Simulation summary

Ti3NbCN3 (space group Amm2)
functional: PBEsol
minimum optical phonon frequency ω_min at the Γ point (imaginary modes negative): 154.9 1/cm

FePtF6 (space group R-3)
functional: LDA
remark: doubtful: it includes the strain energy of another functional's geometry
formation enthalpy: -1.78 eV/atom

NiSe2 (space group Pbca)
functional: r²SCAN+rVV10
atomic volume: 17.0 Å^3/atom
experiment: NiSe2 (Pa-3): volume 17.67 Å³/atom (diffraction)

InB3NP3 (space group Pm)
functional: HSE12
average DOS within approximately ±0.2 eV of the Fermi level: 0.111 states/eV per atom

AuAg6 (space group R-3m)
functional: OFR2
average DOS within approximately ±0.2 eV of the Fermi level: 0.275 states/eV per atom

Co3N (space group P6_322), -0.5% biaxial strain in the (11-20) plane
functional: PBEsol
average DOS within approximately ±0.2 eV of the Fermi level: 1.202 states/eV per atom
spin polarization P close to the Fermi level: -41.98 %
highest spin moment of any atom: 0.833 μ_B
strain-induced change in total energy: 0.543 meV atom⁻¹
mean biaxial stress (tension positive): -1.966 GPa

monoclinic ZrO2 (space group P21/c), -1.5% uniaxial strain along [001]
functional: PBEsol
remark: doubtful
hole eff. mass (directional harmonic avg.): 3.191 m_e

La3IrCuNiAl3 (space group P-62m)
functional: PET-OMat-S (machine-learned potential)
formation enthalpy: -0.58 eV/atom

RaSrSTe (space group R3m)
functional: MS1
calculated energy band gap: 2.23 eV

K2OsBr6 (space group Fm-3m)
functional: LDA
magnetic moment: 0.22 μ_B/atom

Ag2Se (space group P-3m1)
functional: WC
atomic volume: 19.8 Å^3/atom
experiment: Ag2Se (P212121): volume 19.86 Å³/atom (290 K, diffraction)

C7H7NO3S (space group P-1)
functional: SevenNet-0+D3(BJ) (machine-learned potential)
remark: doubtful: it relaxed to a cell whose proportions differ from the given one's by over 8%
atomic volume: 10.0 Å^3/atom
experiment: volume 10.10 Å³/atom (120 K, diffraction)